Computed values

Calculations on orthorhombic HfAgScS4 [#74] (-3% axial strain in the [010] direction) with HSE06 yield a calculated bandgap energy of 1.7 eV.
Calculations on monoclinic ordered ZnS0.5Se0.25Te0.25 [#5] with HSE06 yield a calculated bandgap energy of 2.5 eV.
Calculations on rhombohedral Al6N5P [#146] with HSE06 yield a calculated bandgap energy of 3.8 eV.
With WC, we obtain for rhombohedral LiF2H [#166] a calculated bandgap energy of 8.2 eV.
With SOGGA11-X, we obtain for orthorhombic GaHg2CuSe4 [#39] a calculated bandgap energy of 2.2 eV.
Calculations on AgAuCl4 [C2/m] (+4.5% uniaxial strain along [001], other dimensions held) with HSE06+D3 yield a calculated bandgap energy of 2.0 eV.
With HSE06+D3(BJ), we obtain for monoclinic Sn3SSe5 [#8] a calculated bandgap energy of 1.3 eV. As measured, Sn3SSe5 (alloy, P-3m1) has an optical gap of 1.41 eV (300 K, piezoreflectance).
With rMS-RPBEl, we obtain for Ca2ScAgS4 [P2/m] a calculated bandgap energy of 0.6 eV.
With r²SCAN+D3(BJ)+SOC, we obtain for tetragonal In4Pt3IrSr2 [#115] (at 3 GPa) a calculated bandgap energy of 0.0 eV.
With PBEsol+D3(BJ), we obtain for triclinic C9H5N [#2] a calculated bandgap energy of 2.8 eV.
With rev-vdW-DF2+U, we obtain for hexagonal TiSc2O [#194] a calculated bandgap energy of 0.0 eV.
With LC-ωPBE, we obtain for trigonal NaCrS2 (sodium thiochromite) [#164] (constrained to the NaRhS2 lattice) a calculated bandgap energy of 7.1 eV.
With HSE06, we obtain for ZnNb2Se6 [C2/m] a calculated bandgap energy of 0.0 eV.
Calculations on trigonal La2GeBr2 [#164] with rev-vdW-DF2 yield a calculated bandgap energy of 0.3 eV.
Calculations on cubic PdSe2 (palladium diselenide) [#205] (+1% axial strain in the [010] direction) with HSE06 yield a calculated bandgap energy of 0.0 eV. Experimentally, unstrained PdSe2 (layered pentagonal, Pbca) has a band gap of 0.5 eV (optical transmission and reflection).
With PBEsol, we obtain for orthorhombic Sn2IrMg [#63] (+3% axial strain in the [001] direction) a calculated bandgap energy of 0.0 eV.
With HSE06, we obtain for trigonal Ni9Pt2Co [#164] ((0001) plane strained biaxially by +1%, remaining dimensions unchanged) a calculated bandgap energy of 0.0 eV.
With PBEsol+D3(BJ), we obtain for SiSe2 [C2/m] a calculated bandgap energy of 0.0 eV. Experimentally, SiSe2 (phase not stated) has a band gap of 2.4 eV.
With r2SCAN, we obtain for orthorhombic ordered Ba0.5Sr0.5MgIn3 [#21] (ε_biax = -1.5% in the (001) plane) a calculated bandgap energy of 0.0 eV.
Calculations on tetragonal GaAuSe2 [#115] (constrained to the AgGaSe2 lattice) with HSE06 yield a calculated bandgap energy of 0.0 eV.
Calculations on LiHTe [Pmc21] (+0.75% biaxial strain in the (100) plane) with HSE06@PBE yield a calculated bandgap energy of 2.7 eV.
Calculations on cubic RbTl2AsF6 [#225] with HSE06 yield a calculated bandgap energy of 3.6 eV.
With DD-r²SCANH, we obtain for tetragonal NbBiBa2O6 [#87] (constrained to the Ba2TlNbO6 lattice) a calculated bandgap energy of 3.5 eV. As measured, NbBiBa2O6 (double perovskite, R-3) has a band gap of 2.8 eV (film, 300 K, UV-vis-NIR absorption).
With BLYP, we obtain for tetragonal CdSiN2 [#122] (ε_biax = +2.4% in the (001) plane) a calculated bandgap energy of 1.8 eV.
Calculations on triclinic Sr2Se3 [#2] with HSE06 yield a calculated bandgap energy of 1.9 eV.
Calculations on monoclinic Cd2ZnBe2SSe4 [#8] (ordered, space group P1, 50% unlike pairs) with PBEsol0 yield a calculated bandgap energy of 3.2 eV.
With HSE06, we obtain for monoclinic Ag5Sc [#12] (ε_biax = +2% in the (010) plane) a calculated bandgap energy of 0.0 eV.
Calculations on PbSe [I-43m] with evGW0@r²SCAN yield a calculated bandgap energy of 3.3 eV. Experimentally, PbSe (cubic, Fm-3m) has a band gap of 0.28 eV (298 K).
Calculations on trigonal ordered SnS0.5Se1.5 [#156] (constrained to the Mo2SSe3 lattice) with HSE12 yield a calculated bandgap energy of 0.0 eV.
With PBEsol, we obtain for PbHgTe2 [C2/m] (-2.4% biaxial strain in the (010) plane, other dimensions held) a calculated bandgap energy of 0.0 eV.
With HSE06+D3(BJ), we obtain for triclinic C16H15 [#2] (remark: doubtful: the cell isn't fully relaxed) a calculated bandgap energy of 1.6 eV.
With N12-SX, we obtain for velikite (SnHgCu2S4) (ε_biax = -1% in the (001) plane) a calculated bandgap energy of 0.8 eV. Experiment gives unstrained SnHgCu2S4 (I-42m) a band gap of 0.9 eV (powder, diffuse reflectance).